formula; space group; system; observed; functional; remark; result
HfTi2SiO8; No. 6; -; -; r²SCAN; -; reciprocal of the direction-averaged inverse hole effective mass 1.882 mₑ
L10 NiFe; P4/mmm; (110) surface, 7.0 Å film; -; WC; doubtful; spin polarization around the Fermi energy -61.88 %
palladium (Pd); No. 225; -; plasma energy = 6.5 eV (crystalline, Drude range up to 0.16 eV, damping 0.16 eV, optical); PBE; -; "Drude plasma energy ħω_p averaged over directions 7.439 eV; directionally averaged resistivity–mean free path product 4.128 10⁻¹⁶ Ω m²"
silicon carbide (SiC); No. 160; (11-20)-oriented surface, 7.7 Å film; SiC (hexagonal, P63mc): mean surface energy = 3 J/m²; SevenNet-0+D3(BJ) (machine-learned potential); -; surface energy γ 2.20 J/m^2
GeBiSbTe4; R3m; neutral Sb vacancy, 28-atom cell, from the pure elements; -; LDA; doubtful: it includes the strain energy of another functional's geometry; defect formation enthalpy ΔHf 1.96 eV
hafnium zirconium tantalum sulfide HfZr2TaS8; -; two-dimensional crystal; -; PBE; doubtful; DOS near EF (about ±0.4 eV) 0.287 states/eV per atom
strontium zinc nitride SrZn2N2; No. 164; -; band gap = 1.6 eV (powder); r²SCAN; -; calculated VBM–CBM gap 0.94 eV
ordered Mg0.2Cd0.8Se; No. 160; -; -; PBE; -; θD^el 190.6 K
germanium phosphide (GeP); -; two-dimensional crystal; -; PBE; -; calculated VBM–CBM gap 1.61 eV
magnesia (MgO); No. 225; (0 0 1)-oriented surface, 6.4 Å film; surface energy = 1.2 J/m² ((001) face, extrapolated to 0 K); MACE-MPA-0 (machine-learned potential); -; surface energy γ 0.79 J/m^2
beta-gallium(II) selenide; -; Ge_Ga, 1 in 16; -; PBE+D3(BJ); -; "a 3.790 Å; c-axis length 15.95 Å; average bond length at the dopant site (4 nearest neighbors) 2.546 Å; ΔV/V (per-atom volumes) 0.402 %"
ordered Sn0.2Si0.8C; No. 119; -; -; r²SCAN; -; volume 11.3 Å3/atom
Hf3ZrS4Te4; No. 8; -; -; LDA; -; DOS near EF (about ±0.4 eV) 0.216 states/eV per atom
In4Te2SeS; No. 156; -; -; LDA; -; calculated gap between the highest occupied and lowest unoccupied levels 0.106 eV
Heusler Ru2FeSn; -; (1 1 0)-oriented surface, 6.5 Å film; -; WC; -; net spin moment 0.88 μB/atom
HfZrSe2Te2; No. 10; two-dimensional crystal, 2 layers; -; PBE; -; vacuum work function 4.92 eV
NaBaBi; P31m; neutral Na interstitial, 27-atom cell; -; PBEsol; -; largest atomic shift in the host crystal 0.515 Å
Ta2WCN2; No. 38; (0 1 0)-oriented surface, 4.4 Å film; -; PBEsol; -; DOS near EF (about ±0.2 eV) 0.894 states/eV per atom
ordered Ga0.75Al0.25N; No. 8; -; -; MACE-MPA-0 (machine-learned potential); -; E_f -0.77 eV/atom
Ge2N2O; No. 44; -; Ge2N2O (phase not stated): refractive index = 1.8 (film, GeO2 layer nitrided by long ammonia anneal); PBE; -; "mean electronic dielectric constant ε∞ 4.191; long-wavelength refractive index n∞ averaged over polarisation directions 2.047"
ordered TiSi0.5Ge0.5; No. 12; -; -; PBEsol; -; volume 14.9 Å3/atom
HfZrO4; P21/c; -; -; vdW-DF-cx; doubtful: it includes the strain energy of another functional's geometry; E_f -3.63 eV/atom
rock salt titanium mononitride; -; neutral C_i, 32-atom cell; -; PBE; -; DOS near EF (about ±0.4 eV) 0.385 states/eV per atom
titanium molybdenum nitride TiMoN; No. 109; -; -; PET-OMat-S (machine-learned potential); -; "Voigt–Reuss–Hill shear modulus 75.24 GPa; isotropic Young's modulus in the Voigt–Reuss–Hill (VRH) scheme 200.9 GPa; stiffness matrix element C11 386.7 GPa; stiffness matrix element C12 160.8 GPa; stiffness matrix element C13 141.2 GPa; stiffness matrix element C33 235.2 GPa"